perovskite rubidium trifluoromanganate, (001)-plane biaxial strain: +2% by TPSS → maximum local spin moment 4.547 Bohr magnetons
Ti$_{2}$SnMnO$_{6}$ in R3, no. 146 by LDA → maximum local spin moment 4.678 Bohr magnetons
FeF2 in P42/mnm by PBE → maximum local spin moment 3.767 Bohr magnetons [experimental value: ordered moment = 4 μB (for Fe, 23 K)]
manganese diselenide in Pa$\bar{3}$, no. 205 by LAK → maximum local spin moment 4.495 Bohr magnetons [experimental value: MnSe2 (pyrite, Pa-3): ordered moment = 5 μB (for Mn)]
ilmenite-type MnNiO3 in R-3 by PBE+U → maximum local spin moment 3.047 Bohr magnetons [experimental value: ordered moment = 2.2 μB (for Mn, neutron diffraction)]
VCs$_{4}$O$_{4}$ in C2/c, no. 15 by r2SCAN → maximum local spin moment 0.890 Bohr magnetons
InMnSrF$_{7}$ in C2/c, no. 15 by PBE+U → maximum local spin moment 4.660 Bohr magnetons
CrHfSr$_{2}$O$_{6}$ in C2/m, no. 12 by r2SCAN → maximum local spin moment 2.060 Bohr magnetons
GaFeSc in Amm2, no. 38 by PBE → maximum local spin moment 1.910 Bohr magnetons
strontium yttrium ruthenate in R$\bar{3}$, no. 148 by LDA → maximum local spin moment 1.462 Bohr magnetons [experimental value: Sr2YRuO6 (P21/c): ordered moment = 1.85 μB (powder, for Ru, 4.2 K, neutron diffraction)]
Mn$_{2}$AsPS$_{6}$, two-dimensional crystal by HSE03 → maximum local spin moment 2.178 Bohr magnetons
Ba2FeNbO6 in P4/mmm, P4/mmm order with 67% unlike pairs by HSE06 → maximum local spin moment 4.231 Bohr magnetons
Cr$_{4}$ZnCoO$_{8}$ in F$\bar{4}$3m, no. 216 by HSE06 → maximum local spin moment 2.910 Bohr magnetons
FeYS$_{3}$ in Pm$\bar{3}$m, no. 221 by PBE (remark: doubtful) → maximum local spin moment 2.343 Bohr magnetons
MgMnF4 in Cmmm, +1% uniaxial strain along [010] by HSE06 → maximum local spin moment 4.650 Bohr magnetons
TlMnF4 in P-43m by PBE+U → maximum local spin moment 4.126 Bohr magnetons [experimental value: TlMnF4 (phase not stated): ordered moment = 3.13 μB (for Mn, 1.34 K, neutron powder diffraction)]
Pt$_{3}$RhO$_{8}$ in P2/m, no. 10 by r2SCAN → maximum local spin moment 0.485 Bohr magnetons
AlRuLa$_{2}$O$_{6}$ in Fm$\bar{3}$m, no. 225 by PBEsol (remark: doubtful) → maximum local spin moment 0.440 Bohr magnetons
CoMnAs in P4/nmm, no. 129, (001)-plane biaxial strain: +1% by PBEsol → maximum local spin moment 2.974 Bohr magnetons, total energy per atom referenced to zero strain 2.078 meV/atom, mean biaxial stress (tension positive) 2.687 GPa
pyrochlore Mn$_{2}$Y$_{2}$O$_{7}$, (001)-plane biaxial strain: +1.5% by PBEsol → maximum local spin moment 2.791 Bohr magnetons, total energy per atom referenced to zero strain 5.414 meV/atom, mean biaxial stress (tension positive) 5.535 GPa
GaCoBa$_{2}$F$_{9}$ in P2$_{1}$, no. 4 by r2SCAN → maximum local spin moment 2.750 Bohr magnetons
NiTiF6 in Fm-3m by B3LYP → maximum local spin moment 1.802 Bohr magnetons
VNO$_{5}$ in P4/n, no. 85 by r2SCAN → maximum local spin moment 0.000 Bohr magnetons
manganic chloride in P3$_{2}$12, no. 153 by LDA (remark: not the ground state) → maximum local spin moment 3.955 Bohr magnetons